formula; symmetry; system; method; remark; result; measured
monoclinic PbRuO3; #11; at 2 GPa; r2SCAN+D3(BJ); -; volume 12.8 Å³/atom; -
CdI2-type HfS2; -; -; rev-vdW-DF2; -; volume 22.0 Å³/atom; -
rhombohedral K2MnGeF6; #148; spins parallel; PBEsol; -; largest spin moment on one atom 4.504 μB; -
orthorhombic Fe3Co2Pt6Ni; #38; -; PBEsol; -; "density of states within about 0.4 eV of the Fermi level 1.017 states/eV per atom; spin polarisation near the Fermi level -41.18 %; largest spin moment on one atom 2.950 μB"; -
tetragonal Hf3Te2; #139; +2.4% biaxial strain in the (001) plane, other dimensions held; HSE06+D3(BJ); -; calculated band gap 0.00 eV; -
15R-SiC; R3m; -; GFN1-xTB (tight binding); -; volume 11.3 Å³/atom; SiC (P3m1): volume 10.35 Å³/atom (diffraction)
triclinic Zr3SnSe6Te2; #1; at 1 GPa; r2SCAN+D3(BJ); -; volume 27.1 Å³/atom; -
orthorhombic SiGe2; #70; -; PBEsol; -; density of states within about 0.2 eV of the Fermi level 0.446 states/eV per atom; -
rhombohedral Sr2BiI; #166; -; r2SCAN; -; mean electron mass 0.39 m_e; -
monoclinic C10H4Cl2N4Te4; #14; -; r2SCAN+D3(BJ)-ATM; -; energy of formation 0.15 eV/atom; -
tetragonal MgCo2Sn; #123; -; N12-SX; -; calculated band gap 0.00 eV; -
hexagonal NaNbS2; #187; -; MACE-MPA-0 (machine-learned potential); -; volume 18.5 Å³/atom; NaNbS2 (P63/mmc): volume 17.81 Å³/atom (diffraction)
tetragonal Ni4GaSn2Sb; #139; -; HSE06; -; volume 16.9 Å³/atom; -
tetragonal Ni2Al3; #139; -; r2SCAN; -; energy of formation -0.55 eV/atom; Ni2Al3 (P-3m1): formation enthalpy -0.585 eV/atom (298 K)
CaLaBiZrO6; R3; -; BLYP; -; calculated band gap 3.47 eV; -
triclinic Ag4SiGeS6; #1; -1% uniaxial strain along [100]; MACE-MPA-0 (machine-learned potential); -; "energy relative to the unstrained cell 0.274 meV/atom; uniaxial stress, positive in tension -0.392 GPa"; -
monoclinic MnPt2Co3; #12; -; PBEsol; -; mean distance from the Pt site to its 8 nearest neighbours 2.576 Å; -
hexagonal VSe; #194; +0.8% uniaxial strain along [1-100]; r2SCAN; not the ground state; mean transverse strain -0.232 %; -
rhombohedral Mg3ZnV2O8; #166; -; PBEsol+DMFT; -; "largest lasting moment of a d shell in the paramagnet 0.978 μB; largest instantaneous moment of a d shell 1.534 μB"; -
monoclinic Mn7Ga2O6; #12; -; r2SCAN; -; net moment 1.86 μB/atom; -
BaPb2Ag3O6; C2/m; -; PBEsol; -; volume 15.7 Å³/atom; -
tetragonal Pt2Cu3; #139; -; PBEsol; -; volume 12.9 Å³/atom; -
In3Ga4Sb4As3; R3m; -; SevenNet-l3i5 (machine-learned potential); -; volume 29.9 Å³/atom; -
trigonal Ge2As2Te5; #164; +0.5% uniaxial strain along [0001]; r2SCAN+rVV10; -; volume 27.6 Å³/atom; -